Simulation summary

When orthorhombic TaNiGeSi (Pmn2₁, no. 31) is calculated with DFT-PBEsol, the volume is 14.4 Å³ per atom.

We ran DFT-PBEsol on Sr3HfMn2O9 (P4mm) and found that its volume is 11.9 Å³ per atom.

We ran PET-MAD-S 1.6 (machine-learned potential) on Ge7C (P3m1) (+1.6% biaxial strain in the (0001) plane, other dimensions held) and found that its energy relative to the unstrained cell is 5.750 meV/atom and its mean in-plane stress, positive in tension is 2.758 GPa.

When rhombohedral hafnium tantalum carbide HfTaC₂ (R3̄m, no. 166) (fixed HfZrC₂ cell) is calculated with DFT-PBE, the density of states within about 0.2 eV of the Fermi level is 0.307 states/eV per atom and the mean Fermi velocity is 6.927 10⁵ m/s.

We ran DFT-PBEsol on rhombohedral sodium copper oxide NaCu₃O₂ (R3̄m, no. 166) (pressure: 5 GPa) (remark: without LO-TO splitting) and found that its top optical phonon is 707 cm⁻¹.

When 1T-platinum diselenide (P3̄m1, no. 164) is calculated with DFT (LDA), the density of states at the Fermi level is 0.275 states/eV per atom.

We ran DFT (LDA) on tetragonal TiSi₅N₈ (I4̄, no. 82) and found that its volume is 9.9 Å³ per atom.

When rock-salt tantalum monocarbide (Fm3̄m, no. 225) (ε_biax = -3% in the (001) plane) is calculated with DFT-PBE (remark: without LO-TO splitting), the top optical phonon is 641 cm⁻¹.

We ran DFT-PBE on orthorhombic barium strontium zirconium oxide BaSrZr₂O₆ (Cmcm, no. 63) (ε_biax = -1.6% in the (001) plane) and found that its energy relative to the unstrained cell is 7.044 meV/atom and its mean in-plane stress, positive in tension is -4.699 GPa.

When cubic copper (Fm3̄m, no. 225) is calculated with PET-MAD-S 1.6 (machine-learned potential), the volume is 11.5 Å³ per atom. When Cu (Fm-3m) is measured, the volume is 11.58 Å³/atom (diffraction).

We ran MACE-MPA-0 (machine-learned potential) on orthorhombic tin germanide SnGe₅ (Imm2, no. 44) (ε_biax = +2.4% in the (100) plane) and found that its energy relative to the unstrained cell is 10.34 meV/atom and its mean in-plane stress, positive in tension is 2.630 GPa.

When tetragonal Sc₂O₂Se (I4/mmm, no. 139) is calculated with AM05, the lowest optical phonon at the zone centre (negative if imaginary) is 27.95 cm⁻¹.

We ran DFT (LDA) on tetragonal niobium phosphide (I4₁md, no. 109) (-3% uniaxial deformation along [110]) (remark: without LO-TO splitting) and found that its top optical phonon is 407 cm⁻¹. In the lab, unstrained NbP (I41md) shows a highest zone-centre phonon of 391 cm⁻¹ (single crystal, Raman at room temperature).

When CrTi2VC4 (C2/m) (-1.6% biaxial strain in the (100) plane) is calculated with DFT-r2SCAN, the lattice constant a is 9.993 Å, the lattice constant b is 2.922 Å, the lattice constant c is 5.067 Å, the density is 5.616 g/cm³, the mean distance to the nearest neighbour is 2.072 Å and the shortest distance from Ti to its first shell of neighbours is 2.120 Å.

We ran PBE+D3(BJ) on monoclinic ordered W₀.₂₅Mo₀.₇₅S₂ (Cm, no. 8) (+0.5% uniaxial deformation along [001]) and found that its volume is 17.3 Å³ per atom.

When Cu2ZnGeTe4 (I-42m) (+1.6% biaxial strain in the (001) plane) is calculated with PET-OMat-S (machine-learned potential), the volume is 28.4 Å³ per atom.

When orthorhombic tantala (Cmmm, no. 65) is calculated with MACE-MPA-0+D3(BJ) (machine-learned potential), the volume is 14.1 Å³ per atom. In experiments on Ta2O5 (Pmmm), the volume is 12.73 Å³/atom (diffraction).

We ran DFT (LDA) on hexagonal WReS₂Se₂ (P6̄m2, no. 187) and found that its density of states at the Fermi level is 0.735 states/eV per atom, its largest spin moment on one atom is 0.000 μB and its spin polarisation near the Fermi level is -9.74 %.

When trigonal Na₃Cl₂I (P3̄m1, no. 164) ((0001) plane strained biaxially by +2.4%, remaining dimensions unchanged) is calculated with DFT-PBE, the energy relative to the unstrained cell is 3.415 meV/atom and the mean in-plane stress, positive in tension is 1.043 GPa.

We ran DFT-PBE on Li2CuCl3 (P-3m1) and found that its hole mass (harmonic mean over directions) is 2.558 m_e.

When BaMg4Si3 (P4/mmm) is calculated with LAK, the density of states within about 0.2 eV of the Fermi level is 0.079 states/eV per atom.

We ran DFT-PBEsol on In4P3As (P3m1) and found that its energy of formation is -0.19 eV per atom.

We ran rev-vdW-DF2 on Sn2Si4C3Ge3 (P3m1) (at 4 GPa) and found that its lattice constant a is 3.099 Å, its lattice constant c is 22.92 Å, its density is 5.258 g/cm³, its mean distance to the nearest neighbour is 2.159 Å, its shortest distance from C to its first shell of neighbours is 1.853 Å and its longest distance from C to its first shell of neighbours is 1.904 Å.

When tetragonal titanium tungsten oxide TiWO₅ (I4mm, no. 107) is calculated with DFT-PBE, the volume is 17.8 Å³ per atom.

We ran PBE0 on monoclinic Ti₃Se₂O₄ (C2, no. 5) (ε_biax = -1.5% in the (001) plane) and found that its computed smallest direct gap is 3.098 eV.

When MoRu3 (P3m1) (+1% uniaxial strain along [0001]) is calculated with DFT-r2SCAN, the energy relative to the unstrained cell is 2.189 meV/atom and the uniaxial stress, positive in tension is 5.137 GPa.

We ran DFT-PBE on CuAu-ordered In₀.₅Ga₀.₅Sb and found that its energy of formation is -0.12 eV per atom.

We ran PBE+U on rhombohedral silver nickel fluoride Ag₅NiF₈ (R3̄m, no. 166) and found that its energy of formation is -1.48 eV per atom.

We ran DFT-r2SCAN on orthorhombic intermetallic Ru₂RhAl₃ (Pmmm, no. 47) (remark: doubtful) and found that its density of states within about 0.4 eV of the Fermi level is 0.506 states/eV per atom.

We ran DFT-PBE on tetragonal calcium strontium hafnium oxide CaSrHf₂O₆ (P4/mmm, no. 123) (pressure: 3 GPa) and found that its bulk modulus is 178 GPa.

We ran DFT (LDA) on orthorhombic intermetallic CoAl₂ (Cmmm, no. 65) and found that its lowest optical phonon at the zone centre (negative if imaginary) is -109.9 cm⁻¹.

We ran RPBE on hexagonal zirconium monocarbide (P6₃/mmc, no. 194) and found that its bulk modulus is 211 GPa. In experiments on ZrC (Fm-3m), the bulk modulus is 206 GPa (298 K).